We ran HSE06@PBE on Tl3TaSe4 in I-43m and found that its calculated Eg is 2.83 eV.

When zincblende SiC is calculated with GLLB-SC, the calculated Eg is 2.50 eV. As measured, it has a band gap of 2.23 eV (3C).

We ran PET-OMAD-S (machine-learned potential) on α-CuGaO2 (at 10 GPa) and found that its volume is 10.3 A^3/atom. In experiments on CuGaO2 (R-3m) at ambient pressure, the volume is 11.32 Å³/atom (diffraction).

We ran PET-OMat-S (machine-learned potential) on TaMoN2 in P-6m2 and found that its lowest q = 0 optical phonon frequency ν_opt (minus sign if imaginary) is 150.0 cm⁻¹.

When the sodium oxide Na2O in No. 225 is calculated with PET-MAD-S 1.6+D3(BJ) (machine-learned potential), the volume is 13.4 A^3/atom. In experiments on it, the volume is 14.25 Å³/atom (diffraction).

When Ga3As2Sb in I-4m2 is calculated with DFT-PBEsol, the a is 4.120 Å, the unit cell dimension c is 17.40 Å, the crystallographic density Dx is 5.406 g/cm3 and the mean NN distance is 2.500 Å.

When ordered AlAs0.5P0.5 in No. 115 is calculated with DFT-PBEsol, the lattice thermal conductivity at room temperature, averaged over x, y and z is 50.31 W/(m K), the phonon thermal conductivity perpendicular to the c-axis at room temperature is 53.60 W/(m K) and the average κL at room temperature (isotopically pure) is 50.31 W/(m K).

When NbRuRhCu in P4mm is calculated with r2SCAN+D3(BJ), the E_form is -0.25 eV per atom.

When the mercury zinc sulfide HgZn2S3 in No. 119 is calculated with GLLB-SC, the direction-averaged hole mass mh (harmonic mean) is 0.343 m_0.

We ran DFT-PBEsol on GaAl2P2As in No. 119 (remark: doubtful) and found that its conduction-band effective mass is 0.33 m_0.

When the tantalum vanadium carbide TaVC in No. 156 is calculated with DFT-r2SCAN, the electrical resistivity at 300 K is 23.3 micro-ohm cm.

When TiAlN2 in P-4m2 is calculated with MACE-MPA-0 (machine-learned potential), the lowest q = 0 optical phonon frequency ν_opt (minus sign if imaginary) is 213.6 cm⁻¹.

When rocksalt LaS ((001) biaxial strain, ε = -0.8%) is calculated with DFT-PBEsol (remark: without LO-TO splitting), the highest Γ-point phonon frequency is 279 cm⁻¹.

When BN in Fmm2 (-0.5% biaxial strain in the (010) plane) is calculated with DFT-HSE06, the calculated min. direct gap is 5.950 eV. Measurements on BN (hexagonal (layered), P63/mmc) find a smallest direct gap of 6.42 eV (film, 300 K, photocurrent excitation spectroscopy).

We ran PET-OMat-S (machine-learned potential) on zinc-blende BP in F-43m (-1.2% uniaxial strain along [111]) and found that its volume is 11.6 A^3/atom. Experimentally, unstrained BP (F-43m) has a volume of 11.68 Å³/atom (diffraction).

We ran PET-MAD-S 1.6 (machine-learned potential) on cubic Li3Sb (-0.5% [111] uniaxial strain) and found that its strain energy is 0.117 meV per atom and its applied uniaxial stress (σ > 0 for tension) is -0.457 GPa.

When Ni3CuIn2 in P-6m2 is calculated with DFT-r2SCAN, the volume is 15.6 A^3/atom.

When TiAgAl in I4mm is calculated with EAM (force field) (remark: doubtful: it relaxed to a cell whose proportions differ from the given one's by over 8%), the lowest q = 0 optical phonon frequency ν_opt (minus sign if imaginary) is 107.9 cm⁻¹.

We ran DFT-PBEsol on AlBNAs in No. 160 (-3% [0001] uniaxial strain) and found that its average transverse strain is 0.418 %.

We ran DFT-PBEsol on intermetallic ScTi3Ru4 in No. 229 (remark: doubtful) and found that its ΔE_mix vs. Pm-3m ScRu and Pm-3m TiRu is -7.508 meV per atom.

We ran DFT-PBE on Cu in Fm-3m (-0.75% biaxial strain in the (001) plane) and found that its volume is 11.9 A^3/atom. Measurements on unstrained Cu (Fm-3m) find a volume of 11.83 Å³/atom (diffraction).

We ran DFT (LDA) on Ga3P2As in P3m1 and found that its calculated min. direct gap is 1.038 eV.

We ran DFT-r2SCAN on zincblende ZnO (at 9 GPa) and found that its conduction-band effective mass is 0.19 m_0. When ZnO (P63mc) at ambient pressure is measured, the electron mass is 0.28 m_e (density-of-states).

We ran rigid-ion Morse (force field) on Mg3ZnO4 in Pm-3m (-3% biaxial strain in the (001) plane) and found that its volume is 9.1 A^3/atom.